Measurements on K2Se (Fm-3m) find a volume of 37.69 Å³/atom (diffraction). According to r²SCAN+rVV10, antifluorite K2Se has an atomic volume of 37 Å^3/atom. According to r²SCAN, Au3Nb2 [I4/mmm, tetragonal] has a density of 14.78 g cm⁻³, an energy above the convex hull of competing phases of 33 meV atom⁻¹, a cohesive energy per atom of 4.73 eV per atom and a N(EF) of 0.66 per eV per atom. According to r²SCAN+rVV10, ThWB4 [Cmmm] has a magnetization M of 0.0 μB/atom. At the r²SCAN+U level, Lu2Mo4O15 [P21/c, monoclinic] shows a bulk modulus B of 51 GPa. According to r²SCAN, Ag20Au15Cr [Pmm2, orthorhombic] has an atomic volume of 17 Å^3/atom. At the HSE06 with spin-orbit coupling where it matters, at 300 K level, Bi4O7 [P-1, triclinic] shows a HSE06 electron DOS mass of 1.48 m_e. According to r²SCAN+U ΔSCF, CN6Si4Y2 [P21/c, monoclinic] (site: Y2) has a Stokes shift ΔS for Ce³⁺ ions of 0.48 eV. At the the study of a defect (r²SCAN+rVV10, along one configuration coordinate) level, the point defect N_{O} in Ag2C2O6Zn [R-3, rhombohedral] shows a Huang-Rhys factor of the defect of 8.8 and an acceptor-related photoluminescence bandwidth (room temperature) of 0.561 eV. At the r²SCAN+rVV10 level, Ag2Li6Sn [R-3m, rhombohedral] shows a magnetization M of 0.0 μB/atom. At the r²SCAN+rVV10 level, INZn2 [Pnma, orthorhombic] shows a density of 5.78 g cm⁻³, an energy above the convex hull of competing phases of -60 meV atom⁻¹ and a cohesive energy per atom of 2.76 eV per atom. At the r²SCAN+D4 level, Mo2Se3Te [Cmce, orthorhombic] shows an atomic volume of 22 Å^3/atom. At the r²SCANh level, Zn16Al16O15N16S [Cm] shows an atomic volume of 11 Å^3/atom. At the r²SCAN level, the (310) surface of NaSrTa2O6 [Cmmm] shows a fluorine adsorption energy calculated with the r²SCAN functional of -3.031 eV. According to PBEsol, Ge2Ir2Sr [I4/mmm, tetragonal] has a density of 11.03 g cm⁻³, an energy above the convex hull of competing phases of -90 meV atom⁻¹ and a N(EF) of 0.27 per eV per atom. Measurements on Cs2AgF4 (I4/mmm) find a volume of 21.27 Å³/atom (diffraction). According to r²SCAN, Cs2AgF4 [Cmce] has an atomic volume of 21 Å^3/atom. At the r²SCAN level, Fe3Pd [Fm-3m, cubic] shows a maximum atomic magnetic moment μ_max of 3.17 μ_B, a μ_0M_s of 2.08 T, an absolute spin polarisation at the Fermi level of 57 % and an energy by which FM order is favored over the best competing order of 172 meV per magnetic atom. At the r²SCAN+U level, a Ca3Fe4O24V6(021) slab [P-1, triclinic] shows an E_surf of 0.6 J m-2. According to r²SCAN, AlO3Sn [P-31m, trigonal] has an atomic volume of 14 Å^3/atom. Experiment gives Ta0.5Hf0.5C (alloy, rock salt, Fm-3m) a density of 13.6 g/cm³ (X-ray diffraction). At the r²SCAN level, HfTaC2 [I41/amd] shows a density of 13.59 g cm⁻³, an energy above the convex hull of competing phases of 15 meV atom⁻¹, a cohesive energy per atom of 8.30 eV per atom and a N(EF) of 0.26 per eV per atom. According to r²SCAN, wurtzite MgSe [P63mc, hexagonal] has a magnetization M of 0.0 μB/atom. At the r²SCAN+rVV10 level, SiTa4Te4 [Pbam, orthorhombic] shows a heat of formation of -0.6 eV per atom. According to r²SCAN+rVV10, As2Ni3Zr [C2/m, monoclinic] has a bulk modulus B of 179 GPa. At the the study of adsorption in HSE06 (starting from r²SCAN's structures) level, a CaO10S6Sb10(001) slab [C2/c, monoclinic] shows an E_ads of CO (HSE06) of -0.10 eV. At the r²SCAN+rVV10 level, RhScSi [Pnma, orthorhombic] shows a density of 6.17 g cm⁻³, an energy above the convex hull of competing phases of -77 meV atom⁻¹, a cohesive energy per atom of 6.12 eV per atom and a N(EF) of 0.34 per eV per atom.